Simulation summary

[HSE06] orthorhombic InGaBP₃ in Imm2: calculated largest eigenvalue gap in the neighborhood of the Fermi level = 1.123 eV, calculated energy gap between occupied and unoccupied states = 1.123 eV
[HSE06] In2Al2P3As in Fmm2, Zn substituting for Al, 1 in 8: calculated largest eigenvalue gap in the neighborhood of the Fermi level = 1.953 eV, calculated energy gap between occupied and unoccupied states = 0.000 eV
[mBEEF] rhombohedral Mg₃MoO₆ in R3̄, neutral interstitial H atom, 40-atom cell: calculated largest eigenvalue gap in the neighborhood of the Fermi level = 2.636 eV, calculated energy gap between occupied and unoccupied states = 0.381 eV
[HSE06] Mg2SnSiN4 in P2221, P substituting for N (next to 2 Si), 12.5% P: calculated largest eigenvalue gap in the neighborhood of the Fermi level = 1.703 eV, calculated energy gap between occupied and unoccupied states = 1.703 eV
[r2SCAN+rVV10] monoclinic PtTeCl₂ in P2₁/m, substitutional Br on the Cl site (1-fold site), 1 in 16: calculated largest eigenvalue gap in the neighborhood of the Fermi level = 1.583 eV, calculated energy gap between occupied and unoccupied states = 1.583 eV
[HSE06] orthorhombic AgCNS in Pnnm, substitutional Cu on the Ag site, 1 in 8: calculated largest eigenvalue gap in the neighborhood of the Fermi level = 3.313 eV, calculated energy gap between occupied and unoccupied states = 3.313 eV; vs lab value: AgCNS (C2/c): band gap 3.4 eV (powder, nanostructure, diffuse reflectance)
[HSE06] SrAcO2I in I4mm: calculated largest eigenvalue gap in the neighborhood of the Fermi level = 4.404 eV, calculated energy gap between occupied and unoccupied states = 4.404 eV
[CAM-B3LYP] FrRb2Ag3Sb2 in R-3m: calculated largest eigenvalue gap in the neighborhood of the Fermi level = 4.247 eV, calculated energy gap between occupied and unoccupied states = 4.247 eV